Shear modulus, by material and method

### thenardite (Na2SO4)
| source | value | notes |
|---|---|---|
| r2SCAN meta-GGA | 25 GPa | calculated |
| experiment | 22.3 GPa | thenardite, single crystal, 298 K, isotropic aggregate value |

### half-Heusler TiNiSn (F-43m)
| source | value | notes |
|---|---|---|
| MACE-MPA-0+D3(BJ) (machine-learned potential) | 55.12 GPa | calculated |
| rSCAN | 76.98 GPa | calculated |
| GGA-PBE | 67.99 GPa | calculated |
| r2SCAN meta-GGA | 77 GPa | calculated |
| vdW-DF3-opt2 | 70.1 GPa | calculated |
| DFT-LDA | 78.1 GPa | calculated |
| PBE0 | 78.4 GPa | calculated |
| vdW-DF-cx | 73 GPa | calculated |
| experiment | 67.5 GPa | half-Heusler, isotropic polycrystal, printed as c44, RUS |

### chalcopyrite CuInSe2 (I-42d)
| source | value | notes |
|---|---|---|
| GGA-PBE | 21.6 GPa | calculated |
| HSE06 hybrid DFT | 23.7 GPa | calculated |
| r2SCAN meta-GGA | 23.14 GPa | calculated |
| HSEsol | 24.8 GPa | calculated |
| rVV10 | 19.6 GPa | calculated |
| GGA-PBEsol | 22.49 GPa | calculated |
| r²SCAN+D4 | 23.3 GPa | calculated |
| PET-OMAD-S (machine-learned potential) | 19.99 GPa | calculated |
| experiment | 21.81 GPa | polycrystal, 295 K, from pulse-echo speeds of sound |

### rock-salt AgCl (Fm-3m)
| source | value | notes |
|---|---|---|
| revPBE | 5 GPa | calculated |
| r2SCAN meta-GGA | 8.11 GPa | calculated |
| revPBE+D3 | 7.45 GPa | calculated |
| GGA-PBEsol | 7.78 GPa | calculated |
| GGA-PBE | 6.88 GPa | calculated |
| HSE06 hybrid DFT | 8.2 GPa | calculated |
| PBE0 | 8.36 GPa | calculated |
| DFT-LDA | 8.84 GPa | calculated |
| experiment | 8.1 GPa | rock salt, 300 K, Hill average of single-crystal constants, ultrasonic pulse |

### hexagonal LiIO3
| source | value | notes |
|---|---|---|
| r2SCAN meta-GGA | 23.9 GPa | calculated |
| r²SCAN+U | 24 GPa | calculated |
| GGA-PBEsol | 27.13 GPa | calculated |
| PET-OMAD-S (machine-learned potential) | 30.26 GPa | calculated |
| experiment | 22.4 GPa | - |
| experiment | 22.53 GPa | hexagonal, 298 K, Hill average of measured adiabatic single-crystal elastic constants |

### zinc-blende BP
| source | value | notes |
|---|---|---|
| PBE0 | 176 GPa | calculated |
| rev-vdW-DF2 | 162.5 GPa | calculated |
| GGA-PBEsol | 163.6 GPa | calculated |
| MACE-MPA-0 (machine-learned potential) | 94.78 GPa | calculated |
| r2SCAN meta-GGA | 174 GPa | calculated |
| r²SCAN+D3 | 177 GPa | calculated |
| DFT-LDA | 168.8 GPa | calculated |
| GGA-PBE | 162.2 GPa | calculated |
| experiment | 157 GPa | polycrystal, derived from nanoindentation modulus and X-ray bulk modulus |
| experiment | 136 GPa | - |

### cubic BaSnO3 (Pm-3m)
| source | value | notes |
|---|---|---|
| PET-OMat-S (machine-learned potential) | 87.35 GPa | calculated |
| PBE0 | 103 GPa | calculated |
| GGA-PBE | 88.78 GPa | calculated |
| DFT-LDA | 104 GPa | calculated |
| r2SCAN meta-GGA | 103 GPa | calculated |
| GGA-PBEsol | 96.8 GPa | calculated |
| optB88-vdW | 91.64 GPa | calculated |
| CHGNet 0.3.0 (machine-learned potential) | 53.75 GPa | calculated |
| experiment | 99.9 GPa | cubic, ceramic |

### β-Y2Si2O7
| source | value | notes |
|---|---|---|
| PET-OMAD-S (machine-learned potential) | 59.31 GPa | calculated |
| r²SCAN+rVV10 | 61 GPa | calculated |
| r2SCAN meta-GGA | 62.4 GPa | calculated |
| GGA-PBEsol | 59.49 GPa | calculated |
| GGA-PBE | 59.81 GPa | calculated |
| MACE-MPA-0 (machine-learned potential) | 57.62 GPa | calculated |
| CHGNet 0.3.0 (machine-learned potential) | 50.51 GPa | calculated |
| experiment | 65 GPa | - |

### rhombohedral Sb2Te3 (R-3m)
| source | value | notes |
|---|---|---|
| r2SCAN meta-GGA | 15 GPa | calculated |
| optB86b-vdW | 22.1 GPa | calculated |
| PBE0 | 10.3 GPa | calculated |
| MS2 | 10.9 GPa | calculated |
| GGA-PBE | 12.2 GPa | calculated |
| OFR2 | 14.9 GPa | calculated |
| DFT-LDA | 27.7 GPa | calculated |
| GGA-PBEsol | 24.5 GPa | calculated |
| experiment | 18 GPa | polycrystal, 300 K, resonant ultrasound |

### fcc Ni
| source | value | notes |
|---|---|---|
| GGA-PBE | 94.36 GPa | calculated |
| ADP (force field) | 85.37 GPa | calculated |
| GGA-PBEsol | 108 GPa | calculated |
| r2SCAN meta-GGA | 108 GPa | calculated |
| EAM (force field) | 85.47 GPa | calculated |
| DFT-LDA | 113.9 GPa | calculated |
| optB86b-vdW | 97.66 GPa | calculated |
| BLYP | 75.1 GPa | calculated |
| experiment | 76 GPa | typical value |
| experiment | 78.5 GPa | mean of published measurements |

### (NH4)2SnCl6 (Fm-3m)
| source | value | notes |
|---|---|---|
| r²SCAN+rVV10 | 6.9 GPa | calculated |
| experiment | 8.5 GPa | 292 K, Hill average of single-crystal elastic constants |

### cubic Dy2O3
| source | value | notes |
|---|---|---|
| r²SCAN+rVV10 | 67 GPa | calculated |
| DFT-LDA | 68 GPa | calculated |
| HSE06 hybrid DFT | 69 GPa | calculated |
| r2SCAN meta-GGA | 68 GPa | calculated |
| experiment | 64.4 GPa | Mn2O3 type, polycrystal, 298 K, resonance |
| experiment | 65 GPa | ceramic, 298 K, extrapolated to zero porosity |

### Al2Si2O5(OH)4 (P1)
| source | value | notes |
|---|---|---|
| r²SCAN+D4 | 29 GPa | calculated |
| r²SCAN+rVV10 | 28.7 GPa | calculated |
| experiment | 19.7 GPa | kaolinite |

### Ca(OH)2 (P-3m1)
| source | value | notes |
|---|---|---|
| BLYP | 14.4 GPa | calculated |
| GGA-PBE | 17.5 GPa | calculated |
| GGA-PBEsol | 21.3 GPa | calculated |
| r2SCAN meta-GGA | 22.8 GPa | calculated |
| DFT-LDA | 25.56 GPa | calculated |
| LAK | 26 GPa | calculated |
| PBE0 | 19.1 GPa | calculated |
| revPBE | 11.8 GPa | calculated |
| experiment | 21.2 GPa | single crystal, Brillouin scattering |
| experiment | 20.9 GPa | single crystal, Brillouin scattering |

### mullite-type Al5O6(BO3)
| source | value | notes |
|---|---|---|
| r2SCAN meta-GGA | 84 GPa | calculated |
| r²SCAN+rVV10 | 84 GPa | calculated |
| experiment | 85 GPa | ceramic, 99% dense |

### Ni2SiO4 (Pnma)
| source | value | notes |
|---|---|---|
| r2SCAN meta-GGA | 80 GPa | calculated |
| r²SCAN+U+rVV10 | 82 GPa | calculated |
| r²SCAN+U | 81 GPa | calculated |
| experiment | 80 GPa | olivine, single crystal, 298 K, isotropic average |
| experiment | 79.5 GPa | Brillouin spectroscopy |
| experiment | 80.7 GPa | olivine, single crystal, 298 K, Hill average of single-crystal constants, Brillouin scattering |